Computed values

Crystal, Symmetry, System, Theory, Remark, Result, observed
LiNbO3-type NiTiO3, -, "point defect Cu_Ni, site fraction 1/8", r²SCAN+rVV10, not the ground state; doubtful: the cell isn't fully relaxed, net spin magnetic moment per cell 15 μB; largest single-site spin moment (m_max) 1.654 μB, -
GeO, -, "point defect S_O in a sheet, site fraction 1/16", DFT-LDA, doubtful, conduction band minimum below the vacuum level 3.23 eV, -
Ta2O5, No. 65, "point defect Sc_Ta, site fraction 1/12", DFT (PBEsol), "doubtful: the moment doesn't fit the electron count, so bands are partly filled on this k-mesh", net spin magnetic moment per cell 0.648 μB; largest single-site spin moment (m_max) 0.086 μB, -
La3NiSn, No. 194, -, DFT (r2SCAN), "doubtful: the k-mesh, or the interpolation on it, may be too coarse", "near-Fermi-level density of states (DOS, window half-width ≈ 0.2 eV) 1.015 states/eV per atom", -
WMo2S5Te, No. 156, "neutral point defect W_Te, calculated in a cell of 36 atoms", hybrid DFT (HSE06), -, net spin magnetic moment per cell 2 μB; largest single-site spin moment (m_max) 1.099 μB, -
RbLiSnBr6, P312, -, WC, doubtful: it includes the strain energy of another functional's geometry, heat of formation -1.25 eV/atom, -
BiSeBr, No. 156, "ultrathin sheet, 4-layer", HLE17, -, calculated minimum direct energy gap 0.879 eV, "BiSeBr (Pnma): smallest direct gap 1.54 eV (film, room-temperature photoluminescence peak)"
PtSbSe, No. 31, -, OFR2, -, "near-Fermi-level density of states (DOS, window half-width ≈ 0.2 eV) 0.504 states/eV per atom", -
Sr2NiAuN, No. 123, -, DFT (r2SCAN), -, "near-Fermi-level density of states (DOS, window half-width ≈ 0.4 eV) 0.483 states/eV per atom", -
VTaO4, No. 13, "neutral point defect O_i, 24-atom simulation cell, with respect to the elemental phases", hybrid DFT (HSE06), doubtful: it includes the strain energy of another functional's geometry, ΔEf 2.49 eV, -
SrIr2SnSb, P4/nmm, "(100) surface, 8.8 Å film", DFT (r2SCAN), -, work function Φ 3.79 eV, -
Sr2PtZn3Ga4, No. 115, "neutral point defect V_Sr, calculated in a cell of 30 atoms", DFT (r2SCAN), -, "near-Fermi-level density of states (DOS, window half-width ≈ 0.4 eV) 0.402 states/eV per atom", -
Mg3Cd3SSe5, No. 8, "point defect Li_Mg (site 2 of 3), site fraction 1/9", SG4, -, energy of substitution 1.50 eV, -
SrPtAuAl5, No. 44, "(100)-oriented surface, 10.3 Å thick film", r²SCAN+D3(BJ)-ATM, -, work function Φ 4.16 eV, -
InAl2P2Sb, Imm2, -, r²SCAN+D3(BJ)-ATM, -, heat of formation -0.42 eV/atom, -
Ni3GeSi, No. 187, "(11-20)-oriented surface, 11.4 Å thick film", DFT-LDA, -, "near-Fermi-level density of states (DOS, window half-width ≈ 0.2 eV) 0.536 states/eV per atom", -
Ti4InSnC2, No. 187, "point defect Zn_In, site fraction 1/4", hybrid DFT (HSE06), -, "near-Fermi-level density of states (DOS, window half-width ≈ 0.4 eV) 0.296 states/eV per atom", -
Mg2V2O7, No. 12, -, DFT (PBEsol), -, "mh* (harmonic average over directions) 2.037 m0; G_Hill 43.27 GPa; Young's modulus E in the Hill approximation 114.9 GPa; VRH Poisson's ratio 0.327; speed of sound (longitudinal, polycrystalline) 7.159 km s⁻¹", -
SrSc2O4, No. 227, "neutral point defect V_O, 56-atom simulation cell, with respect to the elemental phases", DFT (r2SCAN), doubtful: it includes the strain energy of another functional's geometry, ΔEf 6.71 eV, -
MgAg2Cu, No. 139, "(100)-oriented surface, 6.0 Å thick film", DFT (PBEsol), -, specific surface energy 1.19 J m⁻², -
Ba5Ga2Bi5, No. 12, "(110)-oriented surface, 9.0 Å thick film", DFT (r2SCAN), -, mean nearest-neighbour distance 3.072 Å; slab thickness d between the centres of the outermost atoms 8.196 Å; minimum distance between any two atoms 2.667 Å, -
Cu3BiSe4, No. 121, "point defect Sn_Bi, site fraction 1/4", hybrid DFT (HSE06), -, "near-Fermi-level density of states (DOS, window half-width ≈ 0.4 eV) 0.283 states/eV per atom", -
YFe4Sn6, -, "(001)-oriented slab, thickness: approx. 9 Å, indexing: ordered cell", HISS, -, "near-Fermi-level density of states (DOS, window half-width ≈ 0.2 eV) 0.235 states/eV per atom; spin polarisation near the Fermi level 11.45 %; largest single-site spin moment (m_max) 2.970 μB", -
ordered Sc1.5In0.5N, No. 194, -, OFR2, -, "near-Fermi-level density of states (DOS, window half-width ≈ 0.4 eV) 0.327 states/eV per atom", -